DFT results

* Cu6S3SeTe2 [P3m1]: GGA-PBE density 5.468 g/cm³, mean distance to the nearest neighbour 2.343 Å, lattice constant a 3.795 Å, lattice constant c 19.76 Å, mean distance from the Cu site to its 4 nearest neighbours 2.387 Å
* zinc-blende manganese mononitride, -1% (110) biaxial strain: PET-OMat-S (machine-learned potential) volume 9.9 Å³ per atom
* AsBIn2P2 [I-4m2]: GGA-PBEsol (remark: without LO-TO splitting) highest zone-center phonon 575 cm⁻¹
* Pb4SSeTe2 [Pmm2], -0.8% biaxial strain in the (001) plane: HSE calculated smallest direct gap 0.872 eV
* Al5As4P [I-4], -3% (001) biaxial strain: PET-OMat-S+D3(BJ) (machine-learned potential) energy relative to the unstrained cell 14.56 meV/atom, mean in-plane stress, positive in tension -3.655 GPa
* hexagonal Mg2Ni [P6222], +2.4% biaxial strain in the (10-10) plane: PET-OMAD-S (machine-learned potential) volume 17.2 Å³ per atom; vs experiment: unstrained Mg2Ni (P6222): volume 17.17 Å³/atom (diffraction)
* rutile SnO2 [P42/mnm], +3.6% biaxial strain in the (001) plane: PET-OMat-S+D3(BJ) (machine-learned potential) energy relative to the unstrained cell 25.62 meV/atom, mean in-plane stress, positive in tension 8.649 GPa
* CNTi4V2 [P-3m1]: r²SCAN density of states within about 0.2 eV of the Fermi level 1.023 states/eV per atom